DFT (PBEsol) gives Li4AgAuSb2 (space group #115) ((1,1) superlattice) a formation energy from the elements of -0.51 eV/atom. MS-B86bl gives VPd2Pt2 (space group P4/m) (1 + 1 superlattice) an electronic DOS in a window of about ±0.4 eV centered on the Fermi energy of 1.091 states/eV per atom. rVV10 predicts that MgZrCo4 (space group #216) has an atomic volume of 13.5 Å³ per atom. DFT (PBEsol) predicts that CrFeIr2 (space group #25) ((1,1) superlattice) has a density of 16.54 g cm⁻³, an average nearest-neighbor distance of 2.529 Å, a length of lattice vector a of 2.644 Å, a b lattice parameter of 4.127 Å, a c of 4.530 Å and an average bond length from Cr to its 12 closest atoms of 2.591 Å. DFT (PBEsol) gives MgCoPtIn (space group #123) ((2,2) superlattice) a computed VBM–CBM gap of 0.00 eV. PET-OMat-S (machine-learned potential) gives Ti2Fe4AlGa (space group #51) ((2,2) superlattice) an atomic volume of 12.5 Å³ per atom. DFT (r2SCAN) gives ZrHfCrSe (space group Pmma) (2 + 2 superlattice) an electronic DOS in a window of about ±0.4 eV centered on the Fermi energy of 0.614 states/eV per atom, a spin polarisation near the Fermi level of 9.65 % and a maximum site-projected spin moment of 3.443 μB. DFT (r2SCAN) gives CaMgGeSiN4 (space group #82) ((1,1) superlattice) an average electron effective mass of 0.31 mₑ. hybrid DFT (HSE06) gives Zr4In2AlGa (space group Cmmm) (2 + 2 superlattice) a computed VBM–CBM gap of 0.00 eV. DFT (r2SCAN) predicts that Zr4Pt4SiGe3 (space group #6) has a formation energy from the elements of -1.12 eV/atom. OFR2 gives Zr4Ta2BiSb (space group P4/mmm) (2 + 2 superlattice) a formation energy from the elements of -0.28 eV/atom. DFT (r2SCAN) gives anti-CdI2-type Ti2O (space group P-3m1) a formation energy from the elements of -2.01 eV/atom. PET-OMat-S (machine-learned potential) predicts that Y2Hf4C3N3 (space group #10) ((1,1) superlattice) has a formation energy from the elements of -1.35 eV/atom. hybrid DFT (HSE06) gives wurtzite GaP (space group #186) an atomic volume of 20.4 Å³ per atom. When GaP (F-43m) is measured, the volume is 20.24 Å³/atom (diffraction). r2SCAN+rVV10 predicts that LaIr2AsSi (space group #107) has an electronic DOS in a window of about ±0.4 eV centered on the Fermi energy of 0.387 states/eV per atom. DFT (r2SCAN) gives TaNbAl6 (space group #129) ((2,2) superlattice) a formation energy from the elements of -0.43 eV/atom. DFT (r2SCAN) gives NbAsP (space group #8) an atomic volume of 17.1 Å³ per atom. DFT (r2SCAN) predicts that TiWSi2O8 (space group Pmm2) (2 + 2 superlattice) has an atomic volume of 9.3 Å³ per atom. PET-OMat-S (machine-learned potential) predicts that YSiGe (space group #119) ((1,1) superlattice) has a formation energy from the elements of -0.52 eV/atom. hybrid DFT (HSE06) predicts that MoSi2-type Au2Al has an atomic volume of 16.4 Å³ per atom. PET-OMat-S (machine-learned potential) gives rock-salt YN (space group #225) an atomic volume of 14.7 Å³ per atom. Experiment gives it a volume of 14.65 Å³/atom (diffraction). vdW-DF2 gives LaFeO3 (space group #221) an electronic DOS in a window of about ±0.4 eV centered on the Fermi energy of 0.593 states/eV per atom, a spin polarisation near the Fermi level of -67.83 % and a maximum site-projected spin moment of 2.123 μB. When LaFeO3 (orthorhombic perovskite, Pnma) is measured, the ordered moment is 3.9 μB (for Fe). rev-vdW-DF2 predicts that HfTiS4 (space group #164) ((2,2) superlattice) has an electronic DOS in a window of about ±0.4 eV centered on the Fermi energy of 0.415 states/eV per atom. optPBE-vdW gives CrHfTaC3 (space group Imm2) a magnetic moment of 0.33 μ_B/atom.